SrCaCo4N4 [I422] by WC -> volume per atom 14.1 Å³/atom
TiS2I2 [P-1] by vdW-DF-C09 -> volume per atom 27.4 Å³/atom
PdZn5 [Amm2] by PET-OMat-S (machine-learned potential) -> volume per atom 14.8 Å³/atom
TaNb2Si2 [P4/mbm] by DFT (r2SCAN) -> volume per atom 15.8 Å³/atom
Sn2Ag3AuIn2Bi2 [P3m1] by DFT (PBEsol) -> volume per atom 27.7 Å³/atom
BaSr2CaO4 [P4/mmm] by DFT (PBEsol) -> volume per atom 17.3 Å³/atom
LaPd2GaGe [P4/nmm] by r2SCAN+rVV10 -> volume per atom 19.2 Å³/atom
RuSe2 [Pa-3] by DFT (PBEsol) -> volume per atom 17.3 Å³/atom; vs lab value: volume = 17.42 Å³/atom (diffraction)
orthorhombic lanthanum yttrium oxide [Pnma] by DFT (r2SCAN) -> volume per atom 15.3 Å³/atom
La4SnPb3O4 [I4mm] by HISS -> volume per atom 23.9 Å³/atom
Y8CoAu2 [C2/m] by PET-OMat-S (machine-learned potential) -> volume per atom 26.5 Å³/atom
MnCoAl [P4/nmm] by MACE-MPA-0 (machine-learned potential) -> volume per atom 11.5 Å³/atom
Sc4MgCdS8 [F-43m] by DFT (r2SCAN) -> volume per atom 22.0 Å³/atom
Y3Ge2Si2 [P-1] by DFT (r2SCAN) -> volume per atom 21.2 Å³/atom
Zr5TiNbBi [Amm2] by DFT (r2SCAN) -> volume per atom 21.9 Å³/atom
SrLaAsS [R3m] by DFT (PBEsol) -> volume per atom 27.9 Å³/atom
Mg5ZnGa6 [Immm] by SevenNet-l3i5 (machine-learned potential) -> volume per atom 18.9 Å³/atom
Fe2RhAu [I4/mmm] by DFT (PBEsol) -> volume per atom 13.5 Å³/atom
CuAu5Sn4 [I4] by PET-MAD-S 1.6 (machine-learned potential) -> volume per atom 20.9 Å³/atom
KNaO [Cmmm] by optB88-vdW -> volume per atom 21.0 Å³/atom
CdSiSbAs [I212121] by PET-OMat-S+D3(BJ) (machine-learned potential) -> volume per atom 26.8 Å³/atom
CaZrP2 [R3m] by DFT (r2SCAN) -> volume per atom 21.7 Å³/atom
Ti3ZnAl2 [P4/mmm] by DFT (PBEsol) -> volume per atom 15.4 Å³/atom
V2Sn [I4/mmm] by DFT (r2SCAN) -> volume per atom 15.7 Å³/atom
IrInO4 [P2/c] by DFT (PBEsol) -> volume per atom 11.7 Å³/atom
Cd3S2Te [Imm2] by DFT (r2SCAN) -> volume per atom 28.3 Å³/atom
In3Ga2AlN3As3 [Cm] by DFT (r2SCAN) -> volume per atom 18.7 Å³/atom
Al3In3P2As3Sb [Pmm2] by DFT (r2SCAN) -> volume per atom 25.6 Å³/atom
Ba2RuAlO6 [Fm-3m] by r2SCAN+D3(BJ) (remark: not the ground state) -> volume per atom 12.2 Å³/atom
titanium digermanide [Pnma] by DFT (PBEsol) -> volume per atom 16.0 Å³/atom; vs lab value: TiGe2 (Fddd): volume = 15.97 Å³/atom (diffraction)
K2Na2PdPtAs4 [C2/m] by DFT (PBEsol) -> volume per atom 24.0 Å³/atom
LaPtSi2 [Cmcm] by PET-OMat-S (machine-learned potential) -> volume per atom 19.8 Å³/atom